* RuO2 in P4_2/mnm, -0.75% (001) biaxial strain: PBEsol+DMFT long-time d-shell moment in the paramagnet (maximum over sites) 0.619 μB, maximum instantaneous local moment of a d shell 1.649 μB, quasiparticle mass enhancement 1.630
* CaMgAsH in P4/nmm: DFT-r2SCAN (remark: without LO-TO splitting) maximum zone-center phonon frequency (no LO-TO splitting) 901 cm⁻¹
* CaCd2Sb2 in P-3m1, pressurized to 4 GPa: M06-HF calculated smallest valence-to-conduction band gap at the same k-point 5.646 eV
* Ag4Pt2InAl in P-6m2: DFT-r2SCAN (remark: doubtful) density of states N(E) averaged over approximately EF ± 0.2 eV 0.402 states/eV per atom
* CeCuGe in P6_3/mmc, (0001) in-plane biaxial strain of +1.6%, no out-of-plane cell relaxation: AM05 density of states N(E) averaged over approximately EF ± 0.2 eV 2.944 states/eV per atom, spin polarization ratio near the Fermi energy 78.67 %, largest single-site spin moment (m_max) 0.706 μB, strain energy 6.378 meV per atom, average in-plane normal stress (+ tensile, − compressive) 3.535 GPa [measured: unstrained CeCuGe (P63/mmc): ordered moment 1.11 μB (for Ce, 1.5 K, neutron powder diffraction)]
* AgMg2GaS4 in I-42m: vdW-DF3-opt2 calculated Eg 1.99 eV
* YGa3 in Pm-3m: DFT-PBEsol λ 0.667, conduction-electron mean free path at 300 K 6.922 nm
* ScInGaN3 in P3m1, +1.5% uniaxial deformation along [0001], cell otherwise fixed: DFT-HSE06 calculated smallest valence-to-conduction band gap at the same k-point 2.703 eV
* BaCaZnBi2 in Cmc2_1: PET-OMAD-S+D3(BJ) (machine-learned potential) GH 23.85 GPa, isotropic Young's modulus in the Voigt–Reuss–Hill (VRH) scheme 59.35 GPa, Poisson's ratio νH in the Hill approximation 0.244, longitudinal sound speed in the polycrystalline material 3.111 km s⁻¹, polycrystalline transverse sound velocity 1.810 km s⁻¹, Debye temperature derived from elastic moduli 192.1 K
* InGaBP3 in P3m1, -2% uniaxial strain along [0001]: PET-OMat-S+D3(BJ) (machine-learned potential) mean atomic volume 18.6 Å³/atom
* PtAgZn6 in P-6m2: MS0 density of states N(E) averaged over approximately EF ± 0.2 eV 0.281 states/eV per atom
* Si3C in P6_3mc, at the lattice parameters of Ge3C: DFT-PBEsol density of states N(E) averaged over approximately EF ± 0.2 eV 0.155 states/eV per atom
* C54 TiGe2, -1% (001) biaxial strain: HSE03 calculated Eg 0.00 eV [measured: unstrained TiGe2 (Fddd): band gap 0 eV (metallic, no gap)]
* FeSi2 in P4/mmm, -1.6% (001) biaxial strain: rev-vdW-DF2 mean atomic volume 12.2 Å³/atom [measured: unstrained FeSi2 (P4/mmm): volume 12.47 Å³/atom (diffraction)]
* NiCoS2 in P-4m2, uniaxial strain ∥ [100]: +1.5%: rVV10 magnetic moment 0.00 Bohr magnetons per atom
* ordered Sr0.25Ca0.75Hg2 in Cm: DFT-r2SCAN (remark: doubtful) density of states N(E) averaged over approximately EF ± 0.4 eV 0.482 states/eV per atom, highest Γ-point phonon frequency of the simulation cell 188.6 cm⁻¹
* PtSi in P4/nmm: DFT-r2SCAN frequency of the lowest Γ-point optical mode (negative values denote imaginary frequencies) 98.72 cm⁻¹
* A15 Ti3Ir in Pm-3n: r2SCAN+SOC formation energy -0.63 eV atom⁻¹
* ScPd2Sb in I4/mmm: DFT (LDA) formation energy -0.87 eV atom⁻¹
* Cu5Sn in C2/m: DFT-r2SCAN frequency of the lowest Γ-point optical mode (negative values denote imaginary frequencies) 85.35 cm⁻¹
* Ag3TeF in R3: AK13 mean electronic dielectric constant ε∞ 6.832, n_avg (long-wavelength limit, mean over directions) 2.614
* TaNb5 in C2/m: PBEsol+DMFT calculated Eg 0.00 eV
* InBN2 in P-4m2, pressurized to 1.5 GPa: DFT-PBEsol calculated Eg 0.80 eV
* ZnHfSb in P4/nmm: DFT (LDA) (remark: doubtful: it includes the strain energy of another functional's geometry) formation energy -0.35 eV atom⁻¹